DFT results

MgGa2PbN4 (#121)
functional: LAK
computed Eg^dir: 1.112 eV

ZrSe2 (#166), at 2 GPa
functional: r2SCAN+D3(BJ)
computed Eg^dir: 1.267 eV
measured: ZrSe2 (P-3m1) at ambient pressure: smallest direct gap 1.61 eV